First-principles data

Calculations on InN in F-43m (-4.5% biaxial strain in the (001) plane) with GFN1-xTB (tight binding) yield a volume of 16.7 Å3/atom. As measured, unstrained InN (P63mc) has a volume of 15.39 Å³/atom (diffraction). With PET-MAD-S 1.6 (machine-learned potential), we obtain for Ta3SbO10 in P4mm (at 9 GPa) a volume of 17.3 Å3/atom. With PBE, we obtain for tetragonal NbO6Pb2Sn in P4/mmm, no. 123 (at 12 GPa) a volume of 13.3 Å3/atom. Calculations on stumpflite (PtSb) with r²SCAN yield a volume of 20.9 Å3/atom. As measured, it has a volume of 20.20 Å³/atom (diffraction).